GaP, geometry optimized with r2SCAN by G0W0 from r2SCAN -> calculated band gap 2.42 eV; vs observed: band gap 2.25 eV (p-type)
cubic Na₂WO₄ by r2SCAN -> calculated band gap 5.69 eV
VCl3 [R-3] by HSEsol -> calculated band gap 2.40 eV; vs observed: VCl3 (R-3): band gap 2.08 eV (film, 1 layer, 4.3 K, scanning tunnelling spectroscopy)
rock-salt BaS [Fm3̄m], structure from r2SCAN with the rVV10 vdW correction by HISS -> calculated band gap 3.47 eV; vs observed: band gap 3.81 eV (NaCl structure, 2 K, indirect, X-Gamma)
hexagonal GaS, structure from r2SCAN with the rVV10 vdW correction by TASK -> calculated band gap 2.56 eV; vs observed: band gap 2.53 eV
LaRhO₃ [Pnma], geometry optimized with r2SCAN by HSE06 with spin-orbit coupling -> calculated band gap 2.12 eV; vs observed: band gap 1.6 eV (perovskite, approximate value)
BaCuSeF [P4/nmm] by HSE06 -> calculated band gap 2.61 eV; vs observed: band gap 3.0 eV (298 K, bulk sample, undoped)
spinel CdCr₂S₄ [Fd3̄m] by SCAN -> calculated band gap 1.32 eV; vs observed: optical gap 1.6 eV (spinel, 300 K, approximate)